Computed values

LaO$_2$H (space group P2$_1$3, #198) by a learned potential, quasi-harmonic to first order, on a structure that the potential relaxed and DFT didn't → average linear thermal expansion coefficient at 300 K (machine-learning potential) 5.1 10⁻⁶/K, average coefficient of linear thermal expansion between 300 and 1000 K from a machine-learned interatomic potential 6.8 10⁻⁶/K, Grüneisen parameter γ at 300 K (MLIP) 0.75, MLIP-predicted isochoric thermal pressure coefficient at 300 K 1.61 MPa/K, a-axis CTE at 300 K (MLIP) 5.1 10⁻⁶/K, b-axis CTE at 300 K (ML potential) 5.1 10⁻⁶/K
Zr-Os-Pt compound Zr$_3$Os$_2$Pt (space group P$\bar{3}$m1, #164) by DFT (PBE) → theoretical density 13.00 g cm⁻³, decomposition energy (negative if stable) 117 meV/atom, cohesive energy 7.44 eV/atom, DOS(E$_F$) 0.70 per eV per atom
Ca-Mg-Hg compound CaMg$_4$Hg (space group Cmmm, #65), wavelength: 300, thickness: 10 by PBEsol, for the best-conducting or the mean polarisation → lowest plasmon energy ħω_p (highest-conductivity or averaged polarization) 10.68 eV
CsSb$_2$ClF$_6$ (space group Cm, #8) by r²SCAN+rVV10 → theoretical density 4.50 g cm⁻³, cohesive energy 3.80 eV/atom
MoBr$_2$F$_2$ (space group Cmmm, #65) by r2SCAN meta-GGA → minimum plasma frequency over polarization directions 0.64 eV, solar absorptance of a flat surface 82 %, plasmonic figure of merit −ε′/ε″ at 633 nm 0.00, R(633 nm) 13 %, T$_{vis}$ (daylight, 10 nm thick film) 91 %
Sr-Pd-Be compound SrPd$_3$Be$_2$ (space group P6/mmm, #191) by r2SCAN meta-GGA → magnetic moment per atom 0.0 μ_B/atom
magnesium indium selenide MgIn$_2$Se$_4$ (space group I$\bar{4}$, #82) by DD-RSH-CAM with spin-orbit coupling → offset of the lowest direct gap above the band gap calculated with DD-RSH-CAM 0.00 eV
Na$_3$SnSb$_3$Te$_7$ (space group R3, #146) by r²SCAN+rVV10 → theoretical density 5.49 g cm⁻³, decomposition energy (negative if stable) -1 meV/atom, cohesive energy 2.84 eV/atom
Na4CaSb2 (space group R-3m) by r²SCAN+rVV10 → E$_{form}$ -0.7 eV/atom
rock-salt SrSe (space group Fm-3m) by optB86b-vdW → volume per atom 30 Å^3/atom [expt.: volume = 30.23 Å³/atom (diffraction)]
PdPtSn2 (space group P-3m1) by r2SCAN meta-GGA → volume per atom 20 Å^3/atom
barium titanium sulfide BaTiS$_3$ (space group Cmc2$_1$, #36) by r2SCAN meta-GGA → calculated energy gap 0.2 eV [expt.: BaTiS3 (hexagonal, P63cm): band gap = 0.3 eV (approximate value)]
BaGa2O4 (space group Ama2) by HSE06 hybrid DFT → calculated smallest direct gap 4.81 eV
RhSbS (space group P2$_1$3, #198) by r²SCAN+rVV10 → volume per atom 18 Å^3/atom
cesium platinum hydride Cs$_4$PtH$_4$ (space group I4/mmm, #139) by r²SCAN+rVV10 → magnetic moment per atom 0.0 μ_B/atom
CuPt-ordered In$_2$SbAs (space group R3m, #160) by PBEsol, at 300 K with vibrations → V(300 K) from PBEsol including phonons 31.55 Å^3/atom